CaMg₂PAs (P3m1, no. 156) | GGA-PBEsol | formation enthalpy: -0.95 eV per atom
TiV₃C₄ (Pm-3m, no. 221) | r²SCAN | formation enthalpy: -0.69 eV per atom
ordered Ba₀.₅Ca₁.₅BeN₂ (Amm2, no. 38) | LAK | formation enthalpy: -0.93 eV per atom
ordered Cs₀.₇₅Rb₀.₂₅Br₂ (Cm, no. 8) | PET-OMat-S+D3(BJ) (machine-learned potential) | formation enthalpy: -1.52 eV per atom
ordered K₁.₅Na₀.₅CuAs (Pm, no. 6) | r2SCAN+D3(BJ) | formation enthalpy: -0.44 eV per atom
AlCo₂Ni (P4/mmm, no. 123) | GGA-PBEsol | formation enthalpy: -0.26 eV per atom
K₂ZrO₃ (Cmmm, no. 65) | MACE-MPA-0 (machine-learned potential) | formation enthalpy: -2.37 eV per atom
In₄AlAs₂Bi₃ (Imm2, no. 44) | AM05 (remark: doubtful: it includes the strain energy of another functional's geometry) | formation enthalpy: -0.02 eV per atom
InAuNiSn (P3m1, no. 156) | HSE | formation enthalpy: -0.22 eV per atom
AlTaGe (P4/nmm, no. 129) | optB88-vdW (remark: doubtful: it includes the strain energy of another functional's geometry) | formation enthalpy: -0.18 eV per atom
Au₅InF₈ (I-4m2, no. 119) | BLYP (remark: doubtful: it includes the strain energy of another functional's geometry) | formation enthalpy: -1.12 eV per atom
Ru₄Al₃Si (Pmmm, no. 47) | LDA+SOC (remark: doubtful: it includes the strain energy of another functional's geometry) | formation enthalpy: -0.68 eV per atom
TiVW (I4mm, no. 107) | SevenNet-l3i5 (machine-learned potential) | formation enthalpy: -0.13 eV per atom
H₂P₂ZrO₆ (P-3m1, no. 164) | r2SCAN+D3(BJ) | formation enthalpy: -2.32 eV per atom
ZrVAg (P4/nmm, no. 129) | PET-OMAD-S (machine-learned potential) | formation enthalpy: -0.01 eV per atom
BaSrAuZn (R3m, no. 160) | r2SCAN+D3(BJ)-ATM | formation enthalpy: -0.47 eV per atom
Ta₃Ir₂NiZnAl₂ (Amm2, no. 38) | vdW-DF-cx | formation enthalpy: -0.53 eV per atom
Ti₄Zn (I4/mmm, no. 139) | vdW-DF3-opt2 (remark: doubtful: it includes the strain energy of another functional's geometry) | formation enthalpy: -0.08 eV per atom
Na2Ga2S3Se (R3m) | vdW-DF3-opt2 (remark: doubtful: it includes the strain energy of another functional's geometry) | formation enthalpy: -0.28 eV per atom
CsN₃ (P4/mmm, no. 123) | DFT-LDA | formation enthalpy: -0.39 eV per atom; vs lab value: CsN3 (I4/mcm): formation enthalpy = -19.66 kJ/mol (298.15 K, National Bureau of Standards evaluation of thermochemical measurements)
CsNaH4N2 (Pm) | rMS-RPBEl (remark: doubtful: it includes the strain energy of another functional's geometry) | formation enthalpy: -0.18 eV per atom
ZrMoSe₂Te₂ (P3m1, no. 156) | LAK (remark: doubtful: it includes the strain energy of another functional's geometry) | formation enthalpy: -0.62 eV per atom
FeCo₂Pt (P4/mmm, no. 123) | DFT-LDA | formation enthalpy: -0.06 eV per atom
ZrSn₂Te₆ (R-3, no. 148) | PET-MAD-S 1.6 (machine-learned potential) (remark: doubtful: it includes the strain energy of another functional's geometry) | formation enthalpy: -0.43 eV per atom